Compound, Symmetry, Case, Functional, Remark, Result, expt.
monoclinic V2SnNiO8, C2/m, -, PET-OMat-S (machine-learned potential), -, atomic volume 13.1 Å3/atom, -
LuNi2B2C, I4/mmm, -, DFT-PBE, -, density of states within about 0.2 eV of the Fermi energy 0.505 states/eV per atom, -
HgCd2O3, Cm, -, DFT-PBE, -, mean bond length between the Cd site and its 4 nearest neighbours 2.233 Å, -
Sr6GaN5, P63/mcm, -, r2SCAN+D3(BJ), -, reciprocal of the direction-averaged inverse hole effective mass 2.047 mₑ; polycrystalline shear modulus in the Voigt-Reuss-Hill approximation 32.24 GPa; Young's modulus (Voigt–Reuss–Hill average) 83.64 GPa; elastic stiffness c11 127.4 GPa; elastic stiffness c12 50.93 GPa, -
Tl2Se, -, 2D slab, HSE06@PBE, -, electron affinity 2.97 eV, -
B1 BaTe, -, "ε = +2.4% along [001], all other strain components zero", DFT-PBEsol, -, calculated bandgap energy 1.62 eV, -
monoclinic Ag3Ir3Mo2W4, Pm, "-3% biaxial strain in (001), no Poisson relaxation", PET-OMAD-S (machine-learned potential), -, strain energy 59.64 meV atom⁻¹; average of the two in-plane principal stresses (tension taken as positive) -22.59 GPa, -
rhombohedral ordered AlP0.5As0.5, R3m, "+1% biaxial strain in (0001), no Poisson relaxation", DFT-PBEsol, -, calculated bandgap energy 1.32 eV, -
rhombohedral ordered In0.5Ga0.5P0.5Sb0.5, R3m, uniaxially strained by +1.5% along [11-20], DFT-PBEsol, -, lattice parameter a 4.206 Å; lattice parameter c 21.08 Å; calculated density 5.147 g/cm3; average nearest-neighbour interatomic distance 2.547 Å; d_min(Ga–first shell) 2.503 Å; maximum first-shell bond length around gallium 2.648 Å, -
PtSnS2Se2, -, "2D slab, +2% in-plane uniaxial strain perpendicular to the shortest lattice vector, other dimensions fixed", PBE0@PBE, -, calculated minimum direct band gap 2.630 eV, -
cubic ordered Zn0.25Cd0.75O, P-43m, "ε = +2.25% along [001], all other strain components zero", DFT-r2SCAN, -, average nearest-neighbour interatomic distance 2.084 Å; d_min(Cd–first shell) 2.219 Å; maximum first-shell bond length around cadmium 2.221 Å, -
rutile SnO2, P42/mnm, -, DFT-PBEsol, without LO-TO splitting, highest-frequency Γ mode without LO–TO splitting 734 cm-1, "highest zone-centre phonon = 776 cm⁻¹ (rutile, B2g Raman)"
rhombohedral SnSc2SrO6, R32, at 4 GPa, DFT-PBE, -, calculated bandgap energy 1.36 eV, -
NbPI, P-6m2, at 1 GPa, DFT (LDA), -, atomic volume 21.2 Å3/atom, -
tetragonal CuLiS, P4/nmm, -, DFT-r2SCAN, -, atomic volume 14.4 Å3/atom, -
rhombohedral Ag, R-3m, uniaxially strained by -1.5% along [1-100], EAM (force field), -, atomic volume 17.0 Å3/atom, unstrained Ag (Fm-3m): volume = 16.87 Å³/atom (diffraction)
AlCu, Pm-3m, -, EAM (force field), -, total energy with respect to the C2/m structure -53.23 meV atom⁻¹, -
orthorhombic BiSnMn, Fmmm, biaxially strained by -2.25% in the (010) plane, DFT (LDA), -, density of states within about 0.2 eV of the Fermi energy 0.583 states/eV per atom; spin polarisation near the Fermi level -7.77 %; largest atomic spin magnetic moment 3.212 Bohr magnetons; strain energy 8.752 meV atom⁻¹; average of the two in-plane principal stresses (tension taken as positive) -3.025 GPa, -
tetragonal MoNi, P4/mmm, -, PBEsol+SOC, -, density of states within about 0.2 eV of the Fermi energy 1.094 states/eV per atom; mean Fermi velocity ⟨vF⟩ 3.897 10⁵ m/s, -
CoAu2Cu, C2/m, -, WC, -, net magnetic moment μ 0.43 Bohr magnetons per atom, -
Ga3PAs2, Cc, +2.25% biaxial strain in the (010) plane, PET-OMat-S+D3(BJ) (machine-learned potential), -, strain energy 10.39 meV atom⁻¹; average of the two in-plane principal stresses (tension taken as positive) 3.270 GPa, -
TiZrSnS6, -, 2D slab, DFT-PBE, -, average nearest-neighbour interatomic distance 2.487 Å; distance between the outermost atomic planes 2.898 Å; lattice parameter a 6.257 Å; mean bond length between the Sn site and its 6 nearest neighbours 2.584 Å, -
orthorhombic ordered Sn0.5Si0.5O2, Cmmm, biaxially strained by +1% in the (010) plane, DFT-PBEsol, -, maximum first-shell bond length around tin 2.076 Å, -
monoclinic ordered Cd0.25Zn0.75O, C2/m, -, DFT (LDA), -, min. optical phonon freq. at Γ (imag. as negative) 108.4 cm-1, -